First-principles data

When the indium gallium arsenide InGa3As4 (#25) (+1% biaxial strain in the (010) plane) is calculated with r2SCAN+D4, the volume per atom is 24.2 Å³/atom.
When the barium strontium telluride BaSrTe2 (#160) is calculated with r2SCAN, the volume per atom is 40.9 Å³/atom.
We ran optB88-vdW on the barium gallium aluminum selenide BaGaAlSe4 (#125) and found that its volume per atom is 29.9 Å³/atom.
When ZnTi2N MAX phase is calculated with AM05, the volume per atom is 12.7 Å³/atom.
When MgAg2GeTe4 (#82) is calculated with PBEsol, the volume per atom is 31.0 Å³/atom.
When cadmium oxide (CdO) (#156) is calculated with vdW-DF-cx, the volume per atom is 16.1 Å³/atom. When CdO (Fm-3m) is measured, the volume is 12.94 Å³/atom (diffraction).
We ran optPBE-vdW on ZrTa2C (Cmmm) (-1% biaxial strain in the (001) plane) and found that its volume per atom is 16.2 Å³/atom.
When the Ni-Ag-In compound NiAgIn4 (#123) is calculated with LAK, the volume per atom is 23.5 Å³/atom.
When the sodium uranium oxide Na3UO4 (#139) is calculated with PBEsol, the volume per atom is 13.3 Å³/atom.
When MnPd5P (P4/mmm) is calculated with r2SCAN, the volume per atom is 14.9 Å³/atom.
When B7N4P3 (#119) (at 3 GPa) is calculated with PBEsol, the volume per atom is 8.0 Å³/atom.
We ran r2SCAN on PtCuPS2 (Cmc21) and found that its volume per atom is 16.6 Å³/atom.
We ran r2SCAN+D3(BJ) on SnH4 (C2/c) (at 1 GPa) and found that its volume per atom is 13.1 Å³/atom.
We ran GFN1-xTB (tight binding) on Al6PAs5 (#21) (-0.75% biaxial strain in the (001) plane) and found that its volume per atom is 21.5 Å³/atom.
We ran vdW-DF-C09 on the cadmium zinc sulfide CdZnS2 (#160) and found that its volume per atom is 22.3 Å³/atom.
We ran r2SCAN on the hafnium zirconium titanium nitride Hf2ZrTi3N6 (#12) and found that its volume per atom is 10.7 Å³/atom.
We ran r2SCAN on the magnesium nickel oxide Mg2NiO3 (#71) (-1% uniaxial strain along [100]) and found that its volume per atom is 9.1 Å³/atom.
When the sodium yttrium bismuth oxide Na2YBiO4 (#10) (at 7.5 GPa) is calculated with rev-vdW-DF2, the volume per atom is 13.3 Å³/atom.
We ran MACE-MPA-0 (machine-learned potential) on Sc2SeTe (P63/mmc) and found that its volume per atom is 23.2 Å³/atom.
When the Ni-Cu-Al compound Ni2Cu2Al (#139) (-2% biaxial strain in the (001) plane) is calculated with PBEsol, the volume per atom is 11.2 Å³/atom.
We ran r2SCAN on Zn3MgSe3Te (#156) (+0.5% biaxial strain in the (11-20) plane) and found that its volume per atom is 25.2 Å³/atom.
When the cadmium magnesium sulfide CdMg3S4 (#25) is calculated with SG4, the volume per atom is 23.0 Å³/atom.
When NbLi3S3Te (#160) (+2% biaxial strain in the (0001) plane) is calculated with PET-OMat-S (machine-learned potential), the volume per atom is 30.3 Å³/atom.
When the Mg-Y compound Mg3Y (#221) is calculated with r2SCAN+rVV10, the volume per atom is 25.2 Å³/atom.
We ran r2SCAN on B4PAsSb2 (#121) and found that its volume per atom is 15.3 Å³/atom.
When the gallium aluminum arsenide GaAl2As3 (#119) (-1.2% biaxial strain in the (110) plane) is calculated with PET-OMAD-S (machine-learned potential), the volume per atom is 22.6 Å³/atom.
When PtSeO4 (#82) is calculated with r2SCAN, the volume per atom is 13.5 Å³/atom.
We ran PET-OMat-S+D3(BJ) (machine-learned potential) on the indium aluminum nitride InAl4N5 (#166) and found that its volume per atom is 9.1 Å³/atom.
When Na3TeF (#221) (-1.6% biaxial strain in the (001) plane) is calculated with r2SCAN, the volume per atom is 19.9 Å³/atom.
We ran r2SCAN+D3(BJ)-ATM on the rubidium magnesium iodide Rb2MgI4 (#139) and found that its volume per atom is 43.0 Å³/atom.
We ran HSE06 on BaRuNiGe2 (I-4m2) and found that its volume per atom is 20.6 Å³/atom.
When the cesium lithium iodide CsLiI2 (#129) (-1.5% uniaxial strain along [001]) is calculated with PBEsol, the volume per atom is 39.3 Å³/atom.